Simulation summary

rev-vdW-DF2 run on Ge2Si9C (P3m1) finished: E_f = 0.19 eV/atom
GLLB-SC run on monoclinic ZnSn2GeO4 (Cm) (remark: doubtful) finished: directional harmonic mean hole mass ⟨1/mh*⟩⁻¹ = 1.306 m₀
EAM (force field) run on face-centered cubic Ta finished: volume = 17.7 Å³/atom [measured: Ta (P-421m): volume 18.41 Å³/atom (diffraction)]
PBE run on rhombohedral CaAg4PSb (R3m) finished: density of states within about 0.2 eV of the Fermi energy = 0.145 states/eV per atom